[DFT-HSE06] Mg3Zn2O5 (space group R-3m, no. 166), +1.6% biaxial strain in the (0001) plane: calculated energy gap = 4.6 eV
[GFN1-xTB (tight binding)] hexagonal gallium mononitride, +3% biaxial strain in the (11-20) plane, other dimensions held: energy relative to the unstrained structure = 15.94 meV/atom, mean in-plane stress (negative in compression) = 6.111 GPa
[mBEEF] AuC4N3 (space group Ima2, no. 46) (remark: doubtful: it includes the strain energy of another functional's geometry): E_f = 0.5 eV/atom
[SG4] wurtzite ZnS (space group P63mc), +0.75% shear strain between [0001] and [1-100]: calculated E_g^dir = 2.209 eV [measured: unstrained ZnS (2H, P63mc): band gap = 3.91 eV (2 K, gap at Gamma)]
[TM] RbCsAg2Au2P2 (space group C2, no. 5): directional harmonic mean hole mass ⟨1/m_h*⟩⁻¹ = 0.242 mₑ, ΔE_mix vs. I-4m2 RbCsAu4P2 and I-4m2 RbCsAg4P2 = -9.064 meV/atom
[mTASK] SiGeS4 (space group I41/a, no. 88): calculated E_g^dir = 2.556 eV
[WC] Pd2PtIn3 (space group P-3m1, no. 164): V/N = 18 Å³/atom
[r2SCAN+D3(BJ)-ATM] post-perovskite calcium metastannate, +2% uniaxial strain along [100]: V/N = 12 Å³/atom [measured: unstrained CaSnO3 (Pm-3m): volume = 10.97 Å³/atom (diffraction)]